Simulation summary

At the DFT (PBEsol) level, Sr2PbTiO6 (strontium lead titanium oxide) (P4mm) (ε = +1% along [100], all other strain components zero) shows a conduction-band effective mass of 0.30 m0.

At the DFT (r2SCAN) level, HfSiO4 (hafnium(IV) silicate) (R-3m) shows a conduction-band effective mass of 0.87 m0.

According to DFT (r2SCAN), TaNb3VN5 (R3m) (at 2 GPa) has a volumetric change of -0.641 %.

According to DFT (PBE), WMoCSi (Pmm2) has a lowest Γ-point phonon frequency excluding acoustic modes (imaginary reported as negative) of 119.7 cm^-1.

According to GW (G₀W₀@PBE), CaTiO2S (P4/mmm) has a calculated energy gap of 1.75 eV.

At the CHGNet 0.3.0 (machine-learned potential) level, FeSi-type chromium monosilicide shows a mean atomic volume of 12.1 Å^3/atom. Measurements on it find a volume of 12.33 Å³/atom (diffraction).

According to revPBE, VFe (Pm-3m) has a mean atomic volume of 12.3 Å^3/atom. When it is measured, the volume is 12.32 Å³/atom (diffraction).

At the DFT (PBE) level, ZrTi2NiSi4 (zirconium titanium nickel silicide) (Pm) shows an E_f of -0.58 eV per atom.

At the DFT (PBE) level, AgTlTe (silver thallium telluride) (Pnma) (under biaxial strain of -0.8% in the (001) plane) shows a strain energy per atom of 0.365 meV/atom and an average in-plane stress (tensile positive) of -0.252 GPa.

According to DFT (PBE), rock-salt scandium(III) nitride has a Debye temperature from elastic constants of 878.1 K. Experiment gives ScN (Fm-3m) a Debye temperature of 721 K.

According to PET-OMat-S (machine-learned potential), NaLaAg10 (P6/mmm) (remark: without LO-TO splitting) has a highest Γ-point phonon frequency of 208 cm^-1.

At the DFT (LDA) level, LuNbO2Se2 (P-4m2) (at 8 GPa) shows a volumetric change of -9.436 %.

According to WC, Cu2In2Se3S (C2) (uniaxial strain ∥ [010]: +1.6%) has a calculated energy gap of 0.00 eV. In the lab, CuInS0.5Se1.5 (alloy, I-42d) shows a band gap of 1.0 eV (film, spray pyrolysis).

According to SevenNet-l3i5 (machine-learned potential), MgZn3O4 (magnesium zinc oxide) (Cm) (uniaxial strain ∥ [001]: +1%) has a strain energy per atom of 0.435 meV/atom and a uniaxial tensile stress (negative in compression) of 1.136 GPa.

At the revPBE level, PbGe (lead germanide) (F-43m) (under biaxial strain of +0.75% in the (110) plane) shows an electronic density of states near the Fermi level (within about 0.2 eV) of 0.200 states/eV per atom and an average Fermi velocity of 7.644 10⁵ m/s.

At the DFT (PBE) level, CoCuC2 (cobalt copper carbide) (Amm2) (remark: doubtful) shows a total magnetic moment per atom of 0.21 Bohr magnetons per atom.

At the PET-OMat-S (machine-learned potential) level, CdSnAs2 (cadmium tin diarsenide) (R-3m) shows a Voigt–Reuss–Hill shear modulus of 20.29 GPa, a Young's modulus E in the Hill approximation of 54.91 GPa, an energy per atom referenced to the I-42d structure of 139.6 meV/atom, a Poisson's ratio (Hill) of 0.353, a longitudinal wave velocity of the polycrystalline aggregate of 3.639 km/s and a vt (polycrystal) of 1.735 km/s. Experiment gives CdSnAs2 (I-42d) a Young's modulus of 75.3 GPa and a transverse speed of sound of 2.06 km/s.

According to PET-OMat-S (machine-learned potential), InAl2P3 (indium aluminum phosphide) (P3m1) has a mean atomic volume of 22.6 Å^3/atom.

According to DFT (PBE), CsCoCl3 (cesium trichlorocobaltate(II)) (P63/mmc) has an E_f of -1.22 eV per atom.

According to DFT (PBEsol), an ultrathin sheet of Bi2GaSbTe6 (at the lattice parameters of Bi2InSbTe6) has an EA of 4.58 eV.

At the DFT (PBEsol) level, AuLi2AsS4 (P-42m) (remark: without LO-TO splitting) shows a highest Γ-point phonon frequency of 379 cm^-1.

According to DFT (PBEsol), In3GaAl2N6 (indium gallium aluminum nitride) (P3m1) (remark: doubtful: the gap is so narrow that the bands may be inverted) has a conduction-band effective mass of 0.09 m0.

At the GFN1-xTB (tight binding) level, Ge2Sn3Si3 (R3m) (external pressure of 1 GPa) shows a mean atomic volume of 26.1 Å^3/atom.

According to PBEsol0, rhombohedral barium metatitanate (R3m) has a calculated energy gap of 4.78 eV. In experiments on BaTiO3 (tetragonal, P4mm), the band gap is 3.26 eV (298 K).

According to DFT (PBEsol), In4PAs3 (R3m) has an E_f of -0.19 eV per atom.

According to DFT (PBE), anti-CdI2-type dititanium monoxide has an electronic density of states near the Fermi level (within about 0.2 eV) of 0.361 states/eV per atom.

At the LAK level, Cd3HgZn2S6 (cadmium mercury zinc sulfide) (Cm) shows a conduction-band effective mass of 0.18 m0.

At the DFT (LDA) level, intermetallic AlTa3Co8 (P3m1) shows an electronic density of states near the Fermi level (within about 0.4 eV) of 1.222 states/eV per atom, an electron spin polarization in an energy window around EF of -1.48 % and a maximum atom-resolved spin moment of 0.065 μB.

According to DFT (PBEsol), intermetallic RhCuAl2 (C2/m) has an electronic density of states near the Fermi level (within about 0.2 eV) of 0.347 states/eV per atom and an average Fermi velocity of 6.992 10⁵ m/s.

At the DFT (PBE) level, an ultrathin sheet of SiSSe (remark: doubtful) shows an EA of 5.30 eV.

According to PET-OMAD-S (machine-learned potential), rutile-type iridium(IV) oxide (under biaxial strain of -3% in the (001) plane) has a strain energy per atom of 30.33 meV/atom and an average in-plane stress (tensile positive) of -16.18 GPa.

At the EAM (force field) level, Fe (elemental iron) (I4/mmm) (remark: doubtful) shows a mean atomic volume of 11.7 Å^3/atom. When Fe (Im-3m) is measured, the volume is 11.64 Å³/atom (10 K, diffraction).